Computed values

[DFT (PBEsol)] Fe4ScY (F-43m, #216), (001) in-plane biaxial strain of -1.5%: ρ_calc = 7.057 g/cm3, mean nearest-neighbor separation = 2.566 Å, minimum distance from Fe to its nearest neighbors = 2.419 Å, longest Fe–X distance (X = first-shell neighbor) = 2.477 Å, relative change in the (001) interplanar spacing = 1.577 %
[DFT (PBEsol)] O3-ScNaO2: ρ_calc = 3.569 g/cm3, mean nearest-neighbor separation = 2.201 Å, a = 3.151 Å, lattice constant c = 16.23 Å, average nearest-neighbor distance at the 6-coordinate Sc site = 2.127 Å [lab value: a = 3.166, c = 16.27 Å (diffraction)]
[DFT (PBEsol)] Li3Sb (trilithium antimonide) (Fm-3m, #225): ρ_calc = 3.461 g/cm3, mean nearest-neighbor separation = 2.811 Å, a = 6.492 Å, average nearest-neighbor distance at the 8-coordinate Sb site = 2.811 Å [lab value: density 3.29 g/cm³ (β), a = 6.572 Å (β, BiF3 type, low-temperature phase, below 923 K)]
[DFT (PBEsol)] rhombohedral BiAlO3 (R3c): ρ_calc = 8.573 g/cm3, mean nearest-neighbor separation = 1.974 Å, a = 5.363 Å, lattice constant c = 13.25 Å, average nearest-neighbor distance at the 6-coordinate Bi site = 2.407 Å [lab value: density 8.201 g/cm³ (perovskite, from unit-cell volume), a = 5.375, c = 13.391 Å (powder)]